DFT results

DFT-LDA run on PdPtGeSi [Pm], 1 + 1 superlattice finished: density of states within about 0.4 eV of the Fermi energy = 0.260 states/eV per atom
r²SCAN+rVV10 run on ZrTiNbN3 [P3m1] finished: enthalpy of formation = -1.72 eV atom⁻¹
DFT-LDA run on In3GaTeSeS2 [P3m1], 1 + 1 superlattice finished: average electron effective mass = 0.10 m0
r2SCAN meta-GGA run on Ti2FeNiSn2 [P-4m2], 1 + 1 superlattice finished: total magnetic moment per atom = 0.26 μB/atom
DFT (PBEsol) run on LiGaSe2 [P-3m1] finished: volume = 18.9 Å³/atom [experiment: LiGaSe2 (Pna21): volume 22.98 Å³/atom (diffraction)]
PBE+D2 run on ordered InSe0.5S0.5, atomically thin sheet, two layers, turned 180°, Se over In (remark: doubtful) finished: electron affinity = 4.85 eV
rev-vdW-DF2 run on TaS2, atomically thin sheet, two layers, parallel, S over Ta finished: density of states within about 0.2 eV of the Fermi energy = 0.744 states/eV per atom
DFT-LDA run on In2AlPSb2 [I-4m2] finished: enthalpy of formation = -0.13 eV atom⁻¹
DFT (PBE) run on ordered Al0.5Ga0.5P [P-4m2], 2 + 2 superlattice finished: Debye temperature derived from elastic moduli = 473.5 K
DFT (PBEsol) run on HgAlGaS4 [I-4], 1 + 1 superlattice finished: hole conductivity effective mass (directional harmonic mean) = 0.415 m0
revPBE run on Si6GeCSn4 [Pc], 2 + 2 superlattice finished: volume = 23.3 Å³/atom
revTPSS run on NiTa2 [Fm-3m] (remark: doubtful: it includes the strain energy of another functional's geometry) finished: enthalpy of formation = 0.42 eV atom⁻¹
PET-OMat-S+D3(BJ) (machine-learned potential) run on WSeS [P-6m2], 2 + 2 superlattice finished: volume = 18.7 Å³/atom
DFT (PBE) run on In2AlGaAsSb3 [Pm], 2 + 2 superlattice finished: density = 5.061 g/cc, average nearest-neighbour interatomic distance = 2.666 Å, lattice parameter along the a axis = 6.318 Å, b = 4.451 Å, unit-cell parameter c = 17.89 Å, cell angle beta (conventional cell) = 90.00 °
r2SCAN meta-GGA run on Cd4SSe2Te [Pmmm] finished: density = 6.735 g/cc, average nearest-neighbour interatomic distance = 2.796 Å, lattice parameter along the a axis = 4.022 Å, b = 5.770 Å, unit-cell parameter c = 8.151 Å, mean interatomic distance between cadmium and its 6 nearest neighbouring atoms = 2.872 Å
PET-OMAD-S (machine-learned potential) run on In3AlPNSb2 [Pmm2], 1 + 1 superlattice finished: Voigt–Reuss–Hill shear modulus = 15.12 GPa, isotropic Young's modulus in the Voigt–Reuss–Hill (VRH) scheme = 42.00 GPa, highest zone-center phonon frequency of the computed cell = 492.2 cm^-1